r2SCAN run on NiCuSb2 [P-3m1], -2% biaxial strain in the (11-20) plane finished: volume = 18 Å³ per atom [lab value: unstrained NiCuSb2 (P-3m1): volume 18.26 Å³/atom (diffraction)]
HSE06 run on Y3LaC8 [Immm] finished: calculated band gap = 0.0 eV
LDA run on ordered In0.5Ga0.5 [Fd-3m] finished: calculated band gap = 0.0 eV
r2SCAN run on hcp Ru [P6_3/mmc], +2% uniaxial strain along [1-100], other dimensions held finished: mean distance to the nearest neighbour = 2.650 Å, shortest distance from Ru to its first shell of neighbours = 2.650 Å, longest distance from Ru to its first shell of neighbours = 2.742 Å
AM05 run on Nb5TaIr2 [P-4m2] (remark: doubtful: it includes the strain energy of another functional's geometry) finished: energy of formation = -0.4 eV per atom
LDA run on HgNiYGe2 [I-4m2], +0.75% biaxial strain in the (001) plane finished: density of states within about 0.2 eV of the Fermi level = 0.249 states/eV per atom, energy relative to the unstrained cell = 0.870 meV/atom, mean in-plane stress, positive in tension = 1.013 GPa
HSE06 run on CaSWO6 [P3] finished: lowest optical phonon at the zone centre (negative if imaginary) = 117.6 cm⁻¹
HSE06 run on RbTl2InBr4 [P2/m] finished: calculated smallest direct gap = 2.668 eV
rev-vdW-DF2 run on ZnCdHg2SeTe3 [Pmm2] finished: volume = 33 Å³ per atom
r2SCAN+D3(BJ) run on Sn3TiSSe7 [P3m1] finished: mean electron mass = 0.73 electron masses
rev-vdW-DF2 run on O1-NiO2 [P-3m1], -0.75% uniaxial strain along [1-100] finished: lowest optical phonon at the zone centre (negative if imaginary) = 487.6 cm⁻¹, mean lattice thermal conductivity at 300 K = 205.7 W/(m K), lattice thermal conductivity across the c axis at 300 K = 307.0 W/(m K), lattice thermal conductivity along the c axis at 300 K = 3.099 W/(m K), mean lattice thermal conductivity at 300 K with a single isotope of each element = 242.5 W/(m K)
HSE06 run on ordered PbS0.25Se0.25Te0.5 [R-3m] finished: calculated smallest direct gap = 1.039 eV
LDA run on WMoRu2 [P4/mmm] (remark: without LO-TO splitting) finished: top optical phonon = 221 cm⁻¹
PET-OMAD-S (machine-learned potential) run on VLaO4 [I4_1/a] finished: volume = 14 Å³ per atom [lab value: VLaO4 (P21/c): volume 13.91 Å³/atom (diffraction)]
LDA run on In2ZnSe4 [P-42m] finished: mean electron mass = 0.09 electron masses
optB88-vdW run on CsGeSbI6 [P312] (remark: doubtful: it includes the strain energy of another functional's geometry) finished: energy of formation = -0.9 eV per atom